Calculated properties

We ran r2SCAN on tetragonal ordered In0.4Ga0.6N in I-4m2, no. 119 and found that its lowest ω_opt(Γ) (< 0 if imaginary) is 87.42 cm^-1. We ran DD-RSH-CAM on triclinic ordered GaSe0.75S1.25 in P1, no. 1 (-1.2% equibiaxial strain in (001)) and found that its calculated E_g (direct) is 2.236 eV. We ran SevenNet-l3i5 (machine-learned potential) on rhombohedral ordered MgS0.2Se0.6Te0.2 in R3m, no. 160 and found that its volume is 27.5 A^3/atom. We ran r2SCAN on AgCuCdSiTe4 in I-4 (remark: without LO-TO splitting) and found that its maximum zone-center phonon frequency (no LO-TO splitting) is 344 cm^-1. We ran PBEsol on ScBiS2 in C2/c (-0.8% uniaxial strain along [010]) and found that its calculated E_gap is 0.00 eV. We ran PBEsol on orthorhombic ordered Ba0.5Ca0.5AgSn in Imm2, no. 44 (under biaxial strain of -2.25% in the (100) plane, other dimensions fixed) and found that its average DOS within approximately ±0.2 eV of the Fermi level is 0.358 states/eV per atom, its energy relative to the unstrained structure is 9.221 meV atom⁻¹ and its average in-plane stress (tensile positive) is -2.663 GPa. When BaPb2F6 in Immm (at 5 GPa) is calculated with PBEsol, the lowest ω_opt(Γ) (< 0 if imaginary) is 60.12 cm^-1, the average electronic part of the relative permittivity is 3.116 and the isotropically averaged refractive index n(λ → ∞) is 1.765. We ran MS0 on Ti2WNi in P4/mmm and found that its volume is 14.6 A^3/atom. When Ga5Al2P3Sb4 in R3m (at 6 GPa) is calculated with PET-OMAD-S+D3(BJ) (machine-learned potential), the volume is 22.2 A^3/atom. We ran PBEsol on La2O3 in R-3c (remark: without LO-TO splitting) and found that its maximum zone-center phonon frequency (no LO-TO splitting) is 508 cm^-1. In experiments on La2O3 (P-3m1), the highest zone-centre phonon is 408 cm⁻¹ (single crystal, Raman spectroscopy). When tetragonal SnNiPd in P4/nmm, no. 129 is calculated with r2SCAN-L, the ΔE_f is -0.28 eV per atom. When orthorhombic CaMgO2 in Pmmn, no. 59 is calculated with SCAN, the calculated E_gap is 5.01 eV. When orthorhombic HgCu2GeSe2Te2 in Fmm2, no. 42 (+0.8% equibiaxial strain in (010)) is calculated with r2SCAN, the a-axis lattice constant is 8.546 Å, the cell length b is 8.465 Å, the c lattice constant is 11.58 Å, the crystal density is 6.448 g/cc, the mean nearest-neighbor separation is 2.513 Å and the shortest Te–X distance (X in the first shell) is 2.565 Å. We ran r2SCAN on wurtzite CdS in P63mc and found that its volume is 25.4 A^3/atom. Experimentally, it has a volume of 25.12 Å³/atom (diffraction). When Mn2NiPt9 in P-3m1 (+2.4% biaxial strain in the (0001) plane) is calculated with PET-OMat-S (machine-learned potential), the volume is 15.3 A^3/atom. When HfPdCoSi2 in I-4m2 is calculated with HSE06, the ΔE_f is -0.63 eV per atom.